Calculated properties

LaCuO2 (P63/mmc) / SevenNet-0 (machine-learned potential) / ΔHf: -2.37 eV atom⁻¹
ZrLuGe (P4/nmm) / DFT (LDA) / ΔHf: -0.75 eV atom⁻¹
Ba2SrMg2Sb4 (C2/m) / PBEsol+D3(BJ) (remark: doubtful: it includes the strain energy of another functional's geometry) / ΔHf: -0.92 eV atom⁻¹
ordered Ge₀.₁Sn₀.₉ (R3m) / DFT-PBEsol / ΔHf: 0.02 eV atom⁻¹
ordered Sn₀.₂₅Ge₀.₅Si₀.₂₅S₂ (P-4) / DFT-PBEsol / ΔHf: -0.42 eV atom⁻¹
SnGaCa₂ (Amm2) / DFT-HSE06 (remark: doubtful: it includes the strain energy of another functional's geometry) / ΔHf: -0.62 eV atom⁻¹
NbB₂ (P6₃/mmc) / WC (remark: doubtful: it includes the strain energy of another functional's geometry) / ΔHf: -0.73 eV atom⁻¹; vs expt.: NbB2 (P6/mmm): formation enthalpy -180 kJ/mol (give or take 0.016, one of five measurements, from −0.60 to −0.85 eV, at 298 K)
AuPdZr₂ (Fm-3m) / DFT-PBEsol / ΔHf: -0.54 eV atom⁻¹
InSbO3 (R3m) / DFT-PBEsol / ΔHf: -1.46 eV atom⁻¹
Sc3ZrCu2 (P4/mmm) / DFT-PBEsol / ΔHf: -0.18 eV atom⁻¹
Ba4CuZn (P4/mmm) / vdW-DF-cx / ΔHf: -0.07 eV atom⁻¹
TaNb2Ru3Ni3Cu3 (P-1) / rev-vdW-DF2 (remark: doubtful: it includes the strain energy of another functional's geometry) / ΔHf: -0.16 eV atom⁻¹